PET-MAD-S 1.6 (machine-learned potential) gives SnGe$_{4}$Se$_{2}$Te$_{3}$ (space group Cm) a bulk modulus K of 28 GPa. r2SCAN gives MgCdZn$_{2}$O$_{4}$ (space group P3m1) (remark: without LO-TO splitting) a highest-frequency Γ mode without LO–TO splitting of 604 cm^-1. BEEF-vdW gives L21 ZrPd$_{2}$Sn a volume of 18.5 Å3/atom. SCAN0 gives Ga$_{2}$AlNP$_{2}$ (space group I$\bar{4}$m2) ((001) biaxial strain, ε = -1.2%) a calculated minimum direct energy gap of 2.288 eV. PET-MAD-S 1.6 (machine-learned potential) gives zinc blende beryllium telluride (ε_[001] = +1%, uniaxial) an average κ$_{L}$ at 300 K of 73.38 W/(m K), a lattice thermal conductivity κ$_{⊥}$ (normal to c) at 300 K of 72.55 W/(m K), a c-axis lattice thermal conductivity at 300 K of 75.03 W/(m K) and a κ$_{l}$,avg (300 K, no isotope scattering) of 121.8 W/(m K). PBEsol gives yttrium orthovanadate (space group I4$_{1}$/amd) ((001) biaxial strain, ε = -4.5%) a calculated band gap of 2.90 eV. When unstrained YVO4 (zircon, I41/amd) is measured, the band gap is 3.8 eV (single crystal, optical absorption and reflectance). r2SCAN predicts that Ti2CS (space group R3m) (remark: doubtful) has a resistivity ρ at 300 K of 26.1 uOhm cm. When Ti2CS (MAX phase, P63/mmc) is measured, the resistivity is 52 μΩ cm (300 K, residual resistivity ratio 2.3). r2SCAN+D3(BJ) predicts that HfZrSnS6 (space group R3) (on the lattice of HfTiSnS6) (remark: without LO-TO splitting) has a highest-frequency Γ mode without LO–TO splitting of 347 cm^-1. PBEsol gives ZrTa$_{2}$C$_{2}$ (space group Immm) a resistivity ρ at 300 K of 16.1 uOhm cm. PBEsol predicts that In$_{2}$Ga$_{5}$P$_{7}$ (space group R3m) has a calculated band gap of 0.93 eV. PBEsol gives TiSnO$_{4}$ (space group I$\bar{4}$m2) ((1,1) superlattice) a largest normal-mode wavenumber at the simulation cell's Brillouin-zone center of 760.8 cm^-1. r2SCAN+SOC predicts that BaPt$_{4}$Cd (space group F$\bar{4}$3m) ((001) biaxial strain, ε = -1%) has an electronic DOS in a window of about ±0.2 eV centered on the Fermi energy of 0.737 states/eV per atom, an E(ε) − E(0) of 2.155 meV per atom and an average in-plane stress (tensile positive) of -1.791 GPa. BEEF-vdW predicts that CaAg$_{2}$Se$_{4}$ (space group I4$_{1}$/a) (remark: doubtful: it relaxed to a cell whose proportions differ from the given one's by over 8%) has an electronic DOS in a window of about ±0.4 eV centered on the Fermi energy of 0.423 states/eV per atom. r2SCAN gives In$_{2}$GaAsSb$_{2}$ (space group Imm2) a volume of 30.7 Å3/atom. PET-OMat-S (machine-learned potential) predicts that Na$_{2}$ScInI$_{6}$ (space group R3) has an elastic stiffness c44 of 6.23 GPa, a Poisson's ratio ν$_{H}$ in the Hill approximation of 0.327, a polycrystalline P-wave velocity of 2.226 km/s, an isotropic aggregate V$_{S}$ of 1.130 km/s and a θ$_{D}$ from elastic constants of 109.4 K. PBEsol predicts that Ca$_{2}$GeS$_{3}$ (space group P$\bar{3}$m1) (remark: without LO-TO splitting) has a highest-frequency Γ mode without LO–TO splitting of 307 cm^-1. PBEsol gives SnGeSTe (space group Pm) (-0.5% biaxial strain in the (100) plane) a d$_{max}$ from Sn to its first coordination shell of 3.135 Å and an out-of-plane strain normal to (100) of 0.383 %. r2SCAN predicts that Ag$_{2}$HgGeS$_{4}$ (space group I$\bar{4}$2m) (remark: doubtful: two programs disagree under PBEsol) has an average κ$_{L}$ at 300 K of 0.479 W/(m K), a lattice thermal conductivity κ$_{⊥}$ (normal to c) at 300 K of 0.519 W/(m K), a c-axis lattice thermal conductivity at 300 K of 0.400 W/(m K) and a κ$_{l}$,avg (300 K, no isotope scattering) of 0.481 W/(m K). WC predicts that TiTaMo$_{3}$ (space group Fmm2) has an electronic DOS in a window of about ±0.4 eV centered on the Fermi energy of 0.892 states/eV per atom. M06-SX predicts that sodium metaaluminate (space group I$\bar{4}$2d) has a volume of 12.1 Å3/atom. HSE06 predicts that MgNaN (space group Ama2) (remark: doubtful: it includes the strain energy of another functional's geometry) has a formation energy of 0.09 eV atom⁻¹. r2SCAN gives TaNbW$_{3}$ (space group I4mm) a volume of 16.6 Å3/atom. PET-OMat-S+D3(BJ) (machine-learned potential) gives As$_{3}$PSe$_{6}$ (space group Pm) a volume of 22.7 Å3/atom. PBEsol predicts that Sr$_{2}$Ru$_{4}$Ge$_{2}$AsP (space group Amm2) has a bulk modulus K of 95 GPa.